| crystal | space group | functional | calculated energy gap [eV] | experiment |
|---|---|---|---|---|
| orthorhombic AlSi2P5 | Cmc21, No. 36 | DFT-r2SCAN | 0.0 | - |
| orthorhombic Rb2Au3Hg | Pmma, No. 51 | DFT-r2SCAN | 0.0 | - |
| CsLa2Br4Cl | C2/m | HSE06+D3 | 0.8 | - |
| cubic LaNi | Fm-3m, No. 225 | DFT-r2SCAN | 0.0 | LaNi (Cmcm): band gap 0 eV (a metal, no gap) |
| trigonal La2Mg3N4 | P-3m1, No. 164 | DFT-HSE06 | 1.9 | - |
| tetragonal NaPbIF2 | I4mm, No. 107 | HSE06+D3 | 3.7 | - |
| Bi3InO5Te | Pc | DFT-HSE06 | 0.6 | - |
| tetragonal K2NaOF | P4/nmm, No. 129 | DFT-r2SCAN | 2.5 | - |
| beta-ZrNCl | - | DFT-HSE06 | 2.8 | band gap 2.5 eV |
| Na3LiBe2F8 | P-3m1 | DFT-r2SCAN | 8.0 | - |
| hexagonal Gd5Pb3 | P63/mcm, No. 193 | DFT-r2SCAN | 0.0 | - |
| orthorhombic CaLa2B2N4 | Immm, No. 71 | DFT-HSE06 | 0.0 | - |